Experimentally, SiC (P63mc) has a volume of 10.34 Å³/atom (diffraction). 2H-SiC was studied in optB88-vdW, where its atomic volume equals 11 Å^3/atom.

FeNiP2I2 (space group Pm) (at a pressure of 6 GPa) was studied in DFT (r2SCAN), where its average DOS within approximately ±0.2 eV of the Fermi level equals 0.471 states/eV per atom.

Zn3SSeTe (space group P3m1) was studied in DFT (PBEsol), where its elastic stiffness c33 equals 118.6 GPa, its elastic stiffness c44 equals 23.32 GPa, its ν (Hill average) equals 0.304, its longitudinal sound velocity vl (polycrystalline) equals 4.352 km/s, its S-wave velocity of the polycrystalline material equals 2.310 km/s and its ΘD (elastic) equals 270.1 K.

Within DFT (PBE), perovskite GdScO3 (biaxially strained by +3% in the (001) plane, cell otherwise fixed) is found to have a calculated band gap Eg of 3.0 eV.

Within PET-OMat-S (machine-learned potential), Sn4C3Ge (space group P-4m2) is found to have an elastic stiffness c44 of 55.56 GPa, a ν (Hill average) of 0.284, an empirically estimated Vickers hardness of 6.450 GPa, a longitudinal sound velocity vl (polycrystalline) of 4.753 km/s, a S-wave velocity of the polycrystalline material of 2.608 km/s and a ΘD (elastic) of 322.8 K.

Al3FeCo2Ni2 (space group I4mm) (+0.8% strain applied along the [100] axis) was studied in MACE-MPA-0 (machine-learned potential), where its atomic volume equals 12 Å^3/atom.

KNbSe3 (space group R3m) was studied in rSCAN, where its directional harmonic mean hole mass ⟨1/mh*⟩⁻¹ equals 0.510 m₀.

In the lab, ZnS (F-43m) shows a band gap of 3.7 eV (295 K, optical transmission). zinc-blende ZnS (space group F-43m) was studied in HSE06@PBE, where its calculated Eg (direct) equals 3.406 eV.

Within TPSS, Pb2CdAs2 (space group Cmc21) (+4.5% shear strain between [100] and [001]) is found to have an average electron effective mass of 0.36 m₀.

When unstrained CdSnO3 (ilmenite, R-3) is measured, the band gap is 3.07 eV. ilmenite CdSnO3 (space group R-3) (+3% biaxial strain in the (11-20) plane) was studied in PBE+D3, where its calculated band gap Eg equals 0.9 eV.

Hf2ZrMoO8 (space group Amm2) was studied in HSE06@PBE, where its magnetization M equals 0.2 Bohr magnetons per atom.

WTaAg2 (space group Imm2) (at a pressure of 6 GPa) was studied in DFT (PBEsol), where its atomic volume equals 16 Å^3/atom.

Sr2HfGeO6 (space group Fm-3m) (on the lattice of Sr2HfSnO6) was studied in DFT (r2SCAN), where its average electron effective mass equals 0.36 m₀.

orthorhombic GeS (space group Pnma) was studied in rev-vdW-DF2, where its average electron effective mass equals 0.26 m₀.

Within revPBE, YSb2BN4 (space group Cm) (at a pressure of 6 GPa) is found to have a calculated Eg (direct) of 0.675 eV.

Experiment gives InTe (Fm-3m) a volume of 29.22 Å³/atom (diffraction). B2 InTe was studied in DFT (r2SCAN), where its atomic volume equals 29 Å^3/atom.

Within PBEsol+D3(BJ), ordered Mg0.5Cd0.25Zn0.25Te (space group Cm) is found to have a calculated Eg (direct) of 1.628 eV.

Sr2HfRuO6 (space group P4/mmm) was studied in r2SCAN+rVV10, where its magnetization M equals 0.2 Bohr magnetons per atom.

ReMn5Pt2 (space group Amm2) (-0.8% strain applied along the [001] axis) was studied in DFT (PBEsol) (remark: doubtful), where its average DOS within approximately ±0.2 eV of the Fermi level equals 0.546 states/eV per atom.

When CsO2 (C11, CaC2 type, I4/mmm) at ambient pressure is measured, a = 6.25 Å (face-centred tetragonal cell). When CsO2 (tetragonal, I4/mmm) at ambient pressure is measured, the density is 3.77 g/cm³ (298 K). Within DFT (PBE), tetragonal CsO2 (space group I4/mmm) (at a pressure of 1.5 GPa) is found to have a unit-cell parameter a of 4.352 angstrom, a c lattice constant of 7.206 angstrom, a ρ of 4.013 g cm⁻³, an avg. NN distance rNN of 1.876 angstrom, a minimum first-shell distance around Cs of 2.929 angstrom and a maximum first-shell Cs–neighbour separation r_max of 3.150 angstrom.

ThIn4C4 (space group I4/m) was studied in DFT (r2SCAN), where its directional harmonic mean hole mass ⟨1/mh*⟩⁻¹ equals 0.265 m₀, its G_Hill equals 50.61 GPa, its polycrystalline Young's modulus (Hill) equals 133.9 GPa, its elastic stiffness c11 equals 209.6 GPa and its elastic stiffness c12 equals 103.9 GPa.

Within WC, SnGeO4 (space group P2/c) (+2% biaxial strain in the (001) plane, other dimensions held) is found to have an average electron effective mass of 0.13 m₀.

ordered SrHf0.5Ti0.5O3 (space group P4/m) was studied in DFT (r2SCAN), where its average electron effective mass equals 0.71 m₀.

When unstrained NiTe2 (P-3m1) is measured, the volume is 22.94 Å³/atom (diffraction). Within DFT (LDA), 1T-NiTe2 ((10-10) in-plane biaxial strain of -1.5%) is found to have an atomic volume of 21 Å^3/atom.